bismuth bromide in P2₁/c / r²SCAN+D3(BJ) / calculated min. direct gap: 3.076 eV
Sc₄SbTe₄ in C2/m, uniaxial [001] strain of +2%, laterally clamped / DFT-r2SCAN / mean nearest-neighbour (NN) spacing: 2.927 Å / shortest bond length from Te to its first coordination sphere: 2.916 Å / longest Te bond length in the first coordination shell: 2.988 Å
Ca₂Cd₃Cu₂ in C2/m / DFT-r2SCAN / average distance from the Cd site to its first coordination shell: 3.064 Å
Ru₂In₃Pb in Pmmm / PBEsol+DMFT / maximum dynamically screened moment of a d shell in the paramagnetic state: 0.104 μB / maximum short-time (τ = 0) d-shell moment: 1.456 μB / quasiparticle mass enhancement factor m*/m_b: 1.134
InGaNAs in Pm / SCAN / density of states within about 0.4 eV of the Fermi energy: 0.118 states/eV per atom
LaNi₂S₄ in I4₁/a, (110)-layered antiferromagnetic order / optB88-vdW / density of states within about 0.4 eV of the Fermi energy: 0.728 states/eV per atom / highest spin moment of any atom: 0.007 μB
BGa3Al3Sb7 in R3m / DFT-PBEsol / volume: 27 Å^3/atom
Mg3CdIr4Rh4Al4 in P-43m / SevenNet-0 (machine-learned potential) / volume: 15 Å^3/atom
Nb₂VPt in P4₂/mmc, ferromagnetically ordered / optB86b-vdW / calculated energy band gap: 0.0 eV
Cd₄ZnO₅ in R3m, at p = 2 GPa / SCAN (remark: doubtful: the gap is so narrow that the bands may be crossed or inverted) / calculated min. direct gap: 0.038 eV [experiment: Cd0.8Zn0.2O (alloy, Fm-3m): optical gap 2.52 eV (film, Optical gap)]
PbCd₂SnSe₄ in Pmmm / DFT-r2SCAN / calculated energy band gap: 0.0 eV
YCo₂NiGa₄ in R-3m, -0.5% uniaxial strain parallel to [0001] / r²SCAN+rVV10 / density of states within about 0.2 eV of the Fermi energy: 0.518 states/eV per atom / E_strain: 0.174 meV/atom / uniaxial normal stress (compression negative): -0.771 GPa
Pb₂MgSe₃ in Immm / LAK (remark: doubtful: it includes the strain energy of another functional's geometry) / E_form: -0.8 eV/atom
Hf₂VTiO₈ in C222 / DFT-PBEsol / magnetic moment per atom: 0.1 μB/atom
CuSnCl3 in Pm / DFT-PBEsol / E_form: -0.8 eV/atom
MnFeCo₂Ni₄ in Pmm2, (001) in-plane biaxial strain of -3% / MACE-MPA-0 (machine-learned potential) / E_strain: 18.47 meV/atom / ⟨σ_∥⟩ (tension positive): -9.410 GPa